Experimentally, PdTe (P63/mmc) has a Debye temperature of 213 K (NiAs-type hexagonal, single crystal, calorimetric, low-temperature specific heat). When NiAs-type palladium monotelluride is calculated with PET-OMAD-S (machine-learned potential), the second-order elastic constant C44 is 24.52 GPa, the VRH Poisson's ratio is 0.397, the longitudinal sound speed in the polycrystalline material is 3.917 km s⁻¹, the S-wave velocity of the polycrystalline material is 1.617 km s⁻¹ and the θ_D from elastic constants is 197.1 K.